Simulation summary

Au4SrZn (space group P-6m2, No. 187) was studied in r2SCAN meta-GGA, where its volume equals 20.9 Å³/atom.
Within r2SCAN meta-GGA, La2O11Ti4 (space group R3c, No. 161) is found to have a volume of 11.3 Å³/atom.
Within r2SCANh, NaNbO3 (space group R3c) is found to have a volume of 11.9 Å³/atom. In the lab, it shows a volume of 11.93 Å³/atom (84 K, diffraction).
Within HSEsol, CuMg3RbTe4 (space group C2/m, No. 12) is found to have a volume of 34.4 Å³/atom.
Within r2SCAN+rVV10, GeTe2Zn (space group P3m1, No. 156) is found to have a volume of 28.0 Å³/atom.
SnO2 (space group Pbcn) was studied in r2SCAN meta-GGA, where its volume equals 12.0 Å³/atom. In experiments on SnO2 (P42/mnm), the volume is 11.91 Å³/atom (diffraction).
Within HSE06+D3, ICl3 (space group Pnma) is found to have a volume of 28.4 Å³/atom. Measurements on ICl3 (P-1) find a volume of 30.47 Å³/atom (diffraction).
Within r2SCAN meta-GGA, BCa2Pt6 (space group Fm-3m, No. 225) is found to have a volume of 15.9 Å³/atom.
Within r2SCAN meta-GGA, Y2Ni2O7 (space group Fd-3m) is found to have a volume of 10.7 Å³/atom.
CrH6Mo2N6 (space group P63/mcm, No. 193) was studied in r2SCAN+rVV10, where its volume equals 7.7 Å³/atom.
Within r2SCAN meta-GGA, NaBaBr3 (space group Pnma) is found to have a volume of 32.4 Å³/atom.
PaRu3C (space group Pm-3m) was studied in r2SCAN+rVV10, where its volume equals 14.2 Å³/atom.
AsHf2SiTe2 (space group P-4m2, No. 115) was studied in r2SCAN meta-GGA, where its volume equals 23.8 Å³/atom.
Within r2SCAN meta-GGA, CNScTi (space group R3m, No. 160) is found to have a volume of 10.8 Å³/atom.
Within r2SCAN meta-GGA, K2S7Sb4 (space group R-3m, No. 166) is found to have a volume of 25.7 Å³/atom. Experimentally, K2S7Sb4 (C2/c) has a volume of 27.20 Å³/atom (diffraction).
Within HSE06+D3, BrHMgMo2OTe4 (space group P3m1, No. 156) is found to have a volume of 19.6 Å³/atom.
CoO2 (space group C2/m, No. 12) was studied in r2SCAN+U, where its volume equals 10.5 Å³/atom. Measurements on CoO2 (Cm) find a volume of 10.12 Å³/atom (diffraction).
LuS2 (space group P21/c, No. 14) was studied in vdW-DF3-opt2, where its volume equals 18.8 Å³/atom.
Within r2SCAN meta-GGA, B6ScTi2 (space group P6/mmm, No. 191) is found to have a volume of 9.0 Å³/atom.
AsSe2 (space group P-3m1, No. 164) was studied in rev-vdW-DF2, where its volume equals 22.8 Å³/atom.
Within r2SCAN meta-GGA, B3Ca4HoO10 (space group Cm, No. 8) is found to have a volume of 12.3 Å³/atom.
Within r2SCAN meta-GGA, B3BeMn (space group Cm, No. 8) is found to have a volume of 7.6 Å³/atom.
Within r2SCAN meta-GGA, BaFTe (space group Cmce, No. 64) is found to have a volume of 29.0 Å³/atom.
Ba2CaWO6 (space group I4/m) was studied in r2SCAN+U, where its volume equals 14.8 Å³/atom. Measurements on it find a volume of 14.76 Å³/atom (diffraction).